First-principles data

Crystal	Space group	Case	Method	Remark	Result	lab value
AlB2-type TiB$_2$	-	-	PBEsol+DMFT	-	largest paramagnetic-state d-shell local moment at long times 0.033 Bohr magnetons; largest instantaneous d-electron local moment 1.552 Bohr magnetons; mass enhancement m*/m 1.084	-
YRhIn$_2$	Cmcm	+0.8% equibiaxial strain in (100)	r²SCAN	without LO-TO splitting	highest-frequency Γ mode without LO–TO splitting 178 cm^-1	-
CaClI	C2/m	+3% uniaxial strain along [001]	HSE06+D3	-	computed direct band gap 5.346 eV; E$_{strain}$ 2.839 meV/atom; σ (uniaxial, tension positive) 0.895 GPa	-
Cu$_2$YGaSe$_4$	I-42m	in the unit cell of Cu$_2$InGaSe$_4$	r²SCAN	without LO-TO splitting	highest-frequency Γ mode without LO–TO splitting 262 cm^-1	-
Fe$_3$Ga	Immm	uniaxial ε_[010] = +2%, ε$_⊥$ = 0	LDA (VWN)	-	magnetic moment 1.7 μB per atom	-
ZrTiGeS6	P3m1	-	rVV10	-	compression modulus 41 GPa	-
HfAl$_5$	Cmmm	-	LAK	doubtful: it includes the strain energy of another functional's geometry	ΔE$_f$ -0.2 eV atom⁻¹	-
Zr$_2$VTiSi$_4$	Pm	-	SCAN	doubtful: it includes the strain energy of another functional's geometry	ΔE$_f$ -0.7 eV atom⁻¹	-
Zn$_3$InGaO$_6$	R3m	-	HSE06	doubtful: it includes the strain energy of another functional's geometry	ΔE$_f$ -1.7 eV atom⁻¹	-
ordered AlAs$_{0.4}$Sb$_{0.6}$	R-3m	-3% equibiaxial strain in (11-20)	optB86b-vdW	-	average volume per atom 21 Å³/atom	-
Mg4CoPt3Sb4	P-43m	-	r2SCAN-L	-	ΔE$_f$ -0.6 eV atom⁻¹	-
Sr$_2$AuO$_2$Br	R-3m	-	PBEsol	-	electron band mass 0.59 m₀	-
CaAu$_2$Sn$_2$	P2$_1$/m	-	r²SCAN	-	average volume per atom 25 Å³/atom	-
InAl$_3$NSb$_3$	R3m	-	r²SCAN	-	ΔE$_f$ -0.1 eV atom⁻¹	-
Sr$_3$CaMg$_6$Ga$_2$	R3m	-	SCAN	doubtful: it includes the strain energy of another functional's geometry	E$_{mix}$ (ref. Ca$_2$Mg$_3$Ga and Sr$_2$Mg$_3$Ga, both R-3m) 2.754 meV/atom	-
LaRuSi	P4/nmm	-	BEEF-vdW	-	average volume per atom 22 Å³/atom	volume 20.92 Å³/atom (diffraction)